Calculated properties

## B3N2P [Imm2], biaxially strained by -0.5% in the (100) plane
HSE12s results
theoretical Eg (direct): 1.669 eV

## Zr-Ti compound ZrTi [P-6m2], m/n superlattice, m = 1, n = 1
optPBE-vdW results
near-Fermi-level density of states (DOS, window half-width ≈ 0.4 eV): 1.359 states/eV per atom

## MgZn3Se2Te2 [P3m1]
HSE06 results
theoretical Eg (direct): 1.679 eV

## B11 AgTi
PBEsol results
atomic volume: 16.6 Å³/atom
lab value: AgTi (P4/mmm): volume 17.17 Å³/atom (diffraction)

## MgAgCl3 [P-31m]
PBEsol results
average electron effective mass: 0.42 mₑ

## InCdPS [R3m]
r2SCAN results
isotropic shear modulus μ (Hill approximation): 25.95 GPa
Young's modulus (Voigt–Reuss–Hill average): 68.70 GPa
elastic stiffness c11: 107.0 GPa
elastic stiffness c12: 46.74 GPa
elastic stiffness c13: 40.59 GPa

## WGe2 [I4/mmm], +0.5% uniaxial strain along [110]
HSE06 results
atomic volume: 15.0 Å³/atom

## Ni2CuIn [P4/mmm]
SCAN results
near-Fermi-level density of states (DOS, window half-width ≈ 0.2 eV): 0.344 states/eV per atom
relative energy vs. the I4/mmm polymorph: 12.08 meV/atom

## barium molybdenum oxide (BaMoO4) [Cmcm]
r2SCAN results
enthalpy of formation: -2.71 eV per atom
lab value: BaMoO4 (I41/a): formation enthalpy -373.8 kcal/mol (298 K)

## Ga5N2P2As [Imm2]
r2SCAN results
unit cell dimension a: 3.649 Å
lattice constant b: 3.650 Å
c-axis length: 24.95 Å
mass density: 5.131 g/cm³
mean NN distance: 2.186 Å

## Sn2Pb3S3Se2 [R3m]
SevenNet-0 (machine-learned potential) results
remark: without LO-TO splitting
top zone-centre optical mode: 215 cm-1

## gold gallium telluride (AuGaTe2) [I-42d]
r2SCAN results
atomic volume: 30.1 Å³/atom